Computed values

## AlNi in #123
MACE-MPA-0 (machine-learned potential) results
Voigt–Reuss–Hill shear modulus: 70.02 GPa
VRH Young's modulus: 184.8 GPa
ν_H: 0.320
v_L (polycrystal): 6.678 km s⁻¹
transverse acoustic velocity v_T in polycrystalline form: 3.437 km s⁻¹
elastic Debye temperature θ_D: 500.5 K
lab value: AlNi (Pm-3m): shear modulus = 76 GPa, Young's modulus = 183.1 GPa (ultrasonic pulse-echo), Poisson's ratio = 0.307

## ordered Hf₀.₅Zr₀.₅Cl₄ in #3
PBE+D3(BJ) results
Voigt–Reuss–Hill shear modulus: 6.48 GPa
VRH Young's modulus: 16.39 GPa
highest Γ-point phonon frequency of the simulation cell: 392.5 cm-1
mixing enthalpy with respect to P2/c HfCl₄ and P2/c ZrCl₄: -0.108 meV per atom

## FeNi₆ in #12
PET-OMat-S (machine-learned potential) results
Voigt–Reuss–Hill shear modulus: 92.63 GPa
VRH Young's modulus: 235.1 GPa
ν_H: 0.269
v_L (polycrystal): 5.744 km s⁻¹
transverse acoustic velocity v_T in polycrystalline form: 3.228 km s⁻¹
elastic Debye temperature θ_D: 482.5 K

## SrY₂B₂O₇ in #155
SevenNet-0 (machine-learned potential) results
Voigt–Reuss–Hill shear modulus: 12.71 GPa
VRH Young's modulus: 35.67 GPa
elastic tensor component C11: 85.40 GPa
elastic tensor component C12: 51.75 GPa
elastic tensor component C13: 45.33 GPa
elastic tensor component C33: 96.73 GPa

## ordered Sb₂Se₁.₅Te₁.₅ in #12
PBE results
Voigt–Reuss–Hill shear modulus: 11.34 GPa
VRH Young's modulus: 27.49 GPa
ν_H: 0.212
v_L (polycrystal): 2.327 km s⁻¹
transverse acoustic velocity v_T in polycrystalline form: 1.406 km s⁻¹
elastic Debye temperature θ_D: 145.7 K

## Y₄Al₂SnPbSi₄ in #2
MACE-MPA-0 (machine-learned potential) results
Voigt–Reuss–Hill shear modulus: 37.97 GPa
VRH Young's modulus: 96.51 GPa
highest Γ-point phonon frequency of the simulation cell: 290.6 cm-1
mixing enthalpy with respect to C2/m Y₂AlSnSi₂ and C2/m Y₂AlPbSi₂: 4.716 meV per atom

## Zn₃Si₂GeN₆ in #157
PBE results
Voigt–Reuss–Hill shear modulus: 85.26 GPa
VRH Young's modulus: 216.8 GPa
elastic tensor component C11: 276.9 GPa
elastic tensor component C12: 108.5 GPa
elastic tensor component C13: 76.42 GPa
elastic tensor component C33: 346.0 GPa

## ordered Zn₀.₅Cd₀.₅O in #115
WC results
Voigt–Reuss–Hill shear modulus: 19.78 GPa
VRH Young's modulus: 56.36 GPa
mixing enthalpy with respect to F-43m CdO and F-43m ZnO: 25.62 meV per atom
ν_H: 0.425
v_L (polycrystal): 4.903 km s⁻¹
transverse acoustic velocity v_T in polycrystalline form: 1.773 km s⁻¹

## ordered AlP₀.₂As₀.₈ in #160
PET-OMat-S (machine-learned potential) results
Voigt–Reuss–Hill shear modulus: 41.05 GPa
VRH Young's modulus: 103.0 GPa
elastic tensor component C11: 132.1 GPa
elastic tensor component C12: 43.09 GPa
elastic tensor component C13: 34.66 GPa
elastic tensor component C33: 141.5 GPa

## ordered ZrSe₁.₅S₀.₅ in #4
PET-MAD-S 1.6 (machine-learned potential) results
Voigt–Reuss–Hill shear modulus: 30.03 GPa
VRH Young's modulus: 78.05 GPa
highest Γ-point phonon frequency of the simulation cell: 276.7 cm-1
mixing enthalpy with respect to P21/c ZrS₂ and P21/c ZrSe₂: 11.97 meV per atom

## ordered Cd₀.₂₅Hg₀.₇₅Se in #215
Stillinger-Weber (force field) results
Voigt–Reuss–Hill shear modulus: 21.59 GPa
VRH Young's modulus: 56.91 GPa
mixing enthalpy with respect to F-43m HgSe and F-43m CdSe: 0.059 meV per atom
ν_H: 0.318
v_L (polycrystal): 3.256 km s⁻¹
transverse acoustic velocity v_T in polycrystalline form: 1.683 km s⁻¹

## Ag₂CuAl₂ in #71
PET-MAD-S 1.6 (machine-learned potential) results
Voigt–Reuss–Hill shear modulus: 24.19 GPa
VRH Young's modulus: 66.93 GPa
ν_H: 0.383
v_L (polycrystal): 4.226 km s⁻¹
transverse acoustic velocity v_T in polycrystalline form: 1.838 km s⁻¹
elastic Debye temperature θ_D: 248.1 K

## LaYTaNbO₈ in #3
SevenNet-l3i5 (machine-learned potential) results
Voigt–Reuss–Hill shear modulus: 56.81 GPa
VRH Young's modulus: 148.8 GPa
highest Γ-point phonon frequency of the simulation cell: 770.7 cm-1
mixing enthalpy with respect to P2 LaYTa₂O₈ and P2 LaYNb₂O₈: -0.043 meV per atom
ν_H: 0.309
v_L (polycrystal): 5.623 km s⁻¹

## AuInSn₂ in #187
PET-MAD-S 1.6 (machine-learned potential) results
Voigt–Reuss–Hill shear modulus: 12.71 GPa
VRH Young's modulus: 35.63 GPa
elastic tensor component C11: 84.20 GPa
elastic tensor component C12: 49.70 GPa
elastic tensor component C13: 48.57 GPa
elastic tensor component C33: 78.35 GPa

## Zn2CdHg3S3Te3 in Cm
PET-OMat-S (machine-learned potential) results
Voigt–Reuss–Hill shear modulus: 17.26 GPa
VRH Young's modulus: 45.70 GPa
highest Γ-point phonon frequency of the simulation cell: 276.3 cm-1
mixing enthalpy with respect to R3m CdHgSTe and R3m ZnHgSTe: -0.668 meV per atom
ν_H: 0.324
v_L (polycrystal): 3.252 km s⁻¹

## SrInCdSb₂ in #156
MACE-MPA-0 (machine-learned potential) results
Voigt–Reuss–Hill shear modulus: 10.87 GPa
VRH Young's modulus: 29.27 GPa
elastic tensor component C11: 45.29 GPa
elastic tensor component C12: 32.35 GPa
elastic tensor component C13: 22.15 GPa
elastic tensor component C33: 43.41 GPa